Calculated properties

Nb2Co (101) surface (space group I4/mcm), 9.6 Å thick film by r²SCAN+rVV10 → DOS within ~0.2 eV of E_F 1.059 states/eV per atom
Co2N (space group Pbcn), neutral cobalt vacancy, supercell size: 24 atoms by v2-sregTM → DOS within ~0.4 eV of E_F 0.904 states/eV per atom
Pb6S5Se (space group Pmmm), arsenic on the sulfur site (site 3 of 3), on 1 of 10 sublattice sites by DFT (r2SCAN) → substitution energy 1.84 eV
Ga2SnBi2 (space group I4/mmm) by hybrid DFT (HSE06) → calculated energy band gap 0.00 eV
ordered In0.375Ga0.625Sb (space group P3m1), cadmium on the gallium site (site 1 of 5), on 1 of 15 sublattice sites by hybrid DFT (HSE06) → calculated energy gap between occupied and unoccupied states 0.000 eV
Nb5S2 (space group P-1), neutral interstitial sulfur, supercell size: 28 atoms by WC → DOS within ~0.4 eV of E_F 0.699 states/eV per atom
YSc2H3I6 (space group Cm) by mBEEF (remark: doubtful: it includes the strain energy of another functional's geometry) → enthalpy of mixing ΔH_mix from the R3m end members ScHI2 and YHI2 7.177 meV per atom
Cu3AsSSe3 (space group Cm) by OFR2 → DOS within ~0.4 eV of E_F 0.356 states/eV per atom
TaW3N4 (space group Pmm2), tin on the tungsten site (site 2 of 3), on 1 of 12 sublattice sites by DFT (r2SCAN) → substitution energy 2.60 eV
SrInB2O6 (space group R-3), cadmium on the indium site, on 1 of 4 sublattice sites by optPBE-vdW (remark: doubtful: it includes the strain energy of another functional's geometry) → substitution energy 2.79 eV
Ba3SrPt3 (space group R-3), neutral interstitial strontium, 28-atom cell, μ_i = μ_i(pure element) by hybrid DFT (HSE06) (remark: doubtful: it includes the strain energy of another functional's geometry) → formation energy -0.73 eV
CrRuIrGa, (110)-oriented film, t ≈ 10 Å, outermost Cr atoms replaced with V by DFT (r2SCAN) → magnetic moment per atom 0.33 μB/atom
Ta5WC6 (100) surface (space group C2/m), 14.1 Å thick film by DFT-PBEsol → surface formation energy 3.42 J/m²
Zr2PdAl3 (10-10) surface (space group P63/mmc), 13.9 Å thick film by EAM (force field) → surface formation energy 1.25 J/m²
LaRhSn2 (space group C2/m), strontium on the lanthanum site (14-fold site), on 1 of 8 sublattice sites by hybrid DFT (HSE06) → substitution energy 0.93 eV
YFeIrSi2 (100) surface (space group I-4m2), 4.0 Å thick film by DFT (r2SCAN) → nearest-neighbor distance averaged over all atoms 2.454 Å, slab thickness between the outermost nuclei 3.344 Å, shortest nearest-neighbor distance 2.350 Å
Zr3TiSb2As2 (space group P3m1), neutral antisite antimony on the titanium sublattice, supercell size: 32 atoms by v2-sregTM → DOS within ~0.4 eV of E_F 0.407 states/eV per atom
USeO5 (space group P21/m) by rVV10 → V/N 15.3 Å^3/atom; vs measured: volume 15.22 Å³/atom (diffraction)
Ca2RuH6 (space group Fm-3m), (111) surface, 4.1 Å film by r²SCAN+D3(BJ)-ATM → ionization energy 3.89 eV
Sc3RuGa2Al3 (space group P-62m) by vdW-DF → heat of formation -0.67 eV atom⁻¹
Hf2TiN (space group Immm), (010) surface, 4.1 Å film by vdW-DF2 → calculated energy band gap 0.00 eV
MgSn2O3 (space group Pmmn), neutral interstitial magnesium, 24-atom cell, μ_i = μ_i(pure element) by rVV10 → formation energy -0.79 eV
montroydite (HgO) by r²SCAN+rVV10 (remark: doubtful) → cell length a 6.642 Å; vs measured: a = 6.613, b = 5.521, c = 3.522 Å (diffraction, on the paper's own axes)
MgTi2O4 (space group I41/amd), lead on the titanium site, on 1 of 8 sublattice sites by DFT (r2SCAN) → lattice constant c 8.658 Å, mean dopant-site bond length (CN = 6) 2.406 Å, relative change in volume per atom 5.455 %